r2SCAN gives Ca2Mg3Ir [#194] a lattice constant a of 5.929 Å and a lattice constant c of 9.169 Å.

optB88-vdW gives Zr2VCo3 [R-3m] a formation energy of -0.38 eV per atom.

r2SCAN+D3(BJ) gives SbAs5S3Se6 [#8] an onset of strong absorption (10 per μm) of 1.270 eV, a reflectance at 589 nm of 55.32 %, a refractive index at 589 nm of 5.367, an extinction coefficient at 589 nm of 2.740, a refractive index at 193 nm of 0.783 and an extinction coefficient at 193 nm of 1.628.

HSE06 gives NpCuPO [#129] a net magnetic moment of 0.75 μB per atom.

PBEsol predicts that LaRuSn3 [#107] has a density of states within about 0.4 eV of the Fermi level of 0.441 states/eV per atom.

r2SCAN gives Zr2Sn(10-10) surface [#194] (8.7-Å-thick slab) a density of states within about 0.2 eV of the Fermi level of 0.859 states/eV per atom.

DD-RSH-CAM gives BeAg2SiSe4 [I-4] a computed band gap of 2.65 eV.

r2SCAN predicts that La2Ru3CoGa4 [#21] (remark: doubtful: the average over energy may be far from the value at the Fermi level itself, and can even change the other way) has a density of states within about 0.4 eV of the Fermi level of 0.659 states/eV per atom.

HSE06 predicts that alpha-neptunium(001) surface (8.3-Å-thick slab) has a computed band gap of 0.00 eV. Experiment gives bulk Np (Pnma) a band gap of 0 eV (a metal, no gap).

PBEsol gives A15 V3Ir a density of states within about 0.4 eV of the Fermi level of 0.804 states/eV per atom.

PET-OMat-S+D3(BJ) (machine-learned potential) predicts that an isolated sheet of W5S7Se3 [#8] (layer count 2) has a cleavage energy of 0.54 J/m².

r2SCAN gives Sc4S5Se [#12] (remark: doubtful) a mean electron effective mass of 0.41 electron masses.

PBEsol predicts that Cu-site Ag (site 1 of 2) in Hf2Cu3Ga [#69] (5.56% Ag-doped) (remark: doubtful: the cells may differ in a second way, such as a distortion that only some of them made, so their differences needn't come from the stated change) has a density of states within about 0.4 eV of the Fermi level of 0.654 states/eV per atom.

HSE06+D3(BJ) predicts that Ta-site Bi in 3R-tantalum diselenide (25% Bi-doped) has a density of states within about 0.4 eV of the Fermi level of 0.162 states/eV per atom.

LDA gives C-site N (next to 3 Nb and 2 Ta) in TaNbC2 [#187] (substituted fraction x = 1/16) (remark: doubtful) a density of states within about 0.4 eV of the Fermi level of 0.401 states/eV per atom.

r2SCAN gives Ir-site Pt (site 2 of 2) in MoIr2 [#62] (substituted fraction x = 1/16) a lattice constant a of 4.782 Å, a lattice constant b of 4.383 Å, a lattice constant c of 8.340 Å, a mean distance from the doped site to its 12 nearest neighbours of 2.753 Å and a change in volume per atom of 0.249 %.

r2SCAN predicts that Ti-site vanadium in MgTiCu4In2 [#123] (substituted fraction x = 1/4) has a substitution energy of 1.17 eV.

r2SCAN gives a neutral Au-on-Zn antisite defect in Ni2AuZn [#123] (32-atom simulation cell, with respect to the elemental phases) a formation energy of 1.17 eV.

PBEsol+D3(BJ) predicts that a neutral Ga vacancy (site 1 of 5) in In2Ga5P6As [P1] (42-atom cell) (remark: doubtful) has a net spin moment of the cell of 0.390 μB and a largest spin moment on one atom of 0.059 μB.

PBEsol gives a neutral Ag vacancy in SrLa2Ag2Al7 [#12] (36-atom simulation cell, with respect to the elemental phases) a formation energy of 1.14 eV.

AM05 predicts that double perovskite Ba2NiMoO6 [Fm-3m] has a volume of 12.9 Å³ per atom. In the lab, it shows a volume of 13.03 Å³/atom (diffraction).

r2SCAN+D4 gives silver sulfite [#14] a volume of 14.4 Å³ per atom. As measured, it has a volume of 14.69 Å³/atom (diffraction).

PBEsol predicts that Po-site Sb (site 2 of 2) in Cs3PoSe [#174] (substituted fraction x = 1/6) has a computed widest gap near the Fermi level of 0.399 eV and a computed gap between filled and empty levels of 0.085 eV.

r2SCAN gives CuBiO3 [#14] a volume of 13.6 Å³ per atom.